DFT results

## Y3AlS6 (R3)
r2SCAN results
ΔE_f: -2.04 eV per atom

## LiFeP (P4/nmm)
r2SCAN+rVV10 results
site magnetic moment (max.): 2.32 μ_B
saturation magnetization: 0.00 T
spin polarization ratio at the Fermi energy (absolute value): 0.0 %
ferromagnetic stabilization energy relative to the lowest competing magnetic order: -151 meV per magnetic atom

## antifluorite lithium selenide (No. 225)
HSE06 results
net spin moment: 0.00 μB/atom

## monoclinic PbV2O6 (lead metavanadate) (No. 12)
HSE06 results
calculated direct gap E_g^dir: 2.79 eV
expt.: PbV2O6 (Pnma): band gap = 2.6 eV